DFT results

PBEsol run on Mg6S4SeTe (P3m1) finished: lattice constant a = 4.122 Å, lattice constant c = 20.13 Å, density = 2.695 g/cm³, mean distance to the nearest neighbour = 2.480 Å
PBE+U run on Eu3Au3Sb4 (I-43d) finished: lattice constant a = 10.33 Å
PBEsol run on rhombohedral SiC3 (No. 160), -0.75% equibiaxial strain in (0001) finished: lattice constant a = 2.799 Å, lattice constant c = 14.05 Å, density = 3.349 g/cm³, mean distance to the nearest neighbour = 1.634 Å, shortest distance from Si to its first shell of neighbours = 1.781 Å, longest distance from Si to its first shell of neighbours = 1.892 Å
PBE run on zinc blende aluminum antimonide finished: lattice constant a = 6.218 Å, density = 4.109 g/cm³, mean distance to the nearest neighbour = 2.693 Å, shortest distance from Sb to its first shell of neighbours = 2.693 Å, longest distance from Sb to its first shell of neighbours = 2.693 Å; vs measured: a = 6.136 Å (sphalerite, 298 K), density 4.18 g/cm³ (solid at its melting point)
PBEsol run on ZrTiN2 (R-3m) finished: lattice constant a = 3.106 Å, lattice constant c = 15.15 Å, density = 6.575 g/cm³, mean distance to the nearest neighbour = 2.169 Å
PBEsol run on monoclinic GeSi2N4 (No. 9), +1% equibiaxial strain in (001) finished: lattice constant a = 6.627 Å, lattice constant b = 9.453 Å, lattice constant c = 5.702 Å, density = 4.219 g/cm³, mean distance to the nearest neighbour = 1.765 Å, shortest distance from Ge to its first shell of neighbours = 1.835 Å
r2SCAN run on YNbO4 (P-4m2), at 5 GPa finished: lattice constant a = 3.547 Å, lattice constant c = 5.324 Å, density = 6.093 g/cm³, mean distance to the nearest neighbour = 2.090 Å, shortest distance from Nb to another atom = 2.015 Å; vs measured: YNbO4 (C2/c) at ambient pressure: density 5.52 g/cm³
r2SCAN run on HgGeMgO3 (Pmm2), at 12 GPa finished: lattice constant a = 3.096 Å, lattice constant b = 13.64 Å, lattice constant c = 3.323 Å, density = 8.177 g/cm³, mean distance to the nearest neighbour = 2.053 Å, mean distance from the Ge site to its 5 nearest neighbours = 2.294 Å
PBEsol run on orthorhombic PtAuCuAl (No. 47), under an applied pressure of 9 GPa finished: lattice constant a = 3.662 Å, lattice constant b = 3.787 Å, lattice constant c = 3.933 Å, density = 14.69 g/cm³, mean distance to the nearest neighbour = 2.634 Å
LDA run on Cd3HgSTe3 (R3m) finished: lattice constant a = 8.840 Å, lattice constant c = 10.76 Å, density = 6.516 g/cm³, mean distance to the nearest neighbour = 2.621 Å
PBE+D3(BJ) run on Mo2VReS8 (P-6m2) finished: lattice constant a = 3.151 Å, lattice constant c = 23.69 Å, density = 5.586 g/cm³, mean distance to the nearest neighbour = 2.383 Å, shortest distance from S to its first shell of neighbours = 2.343 Å, longest distance from S to its first shell of neighbours = 2.403 Å
PBEsol run on orthorhombic disilicon dinitride oxide (No. 36), under an applied pressure of 4 GPa finished: lattice constant a = 8.840 Å, lattice constant b = 5.442 Å, lattice constant c = 4.816 Å, density = 2.872 g/cm³, mean distance to the nearest neighbour = 1.664 Å, shortest distance from O to its first shell of neighbours = 1.628 Å; vs measured: Si2N2O (Cmc21): a = 8.891, b = 5.478, c = 4.83 Å (diffraction, on the paper's own axes); Si2N2O (orthorhombic, Cmc21) at ambient pressure: density 2.81 g/cm³ (theoretical density)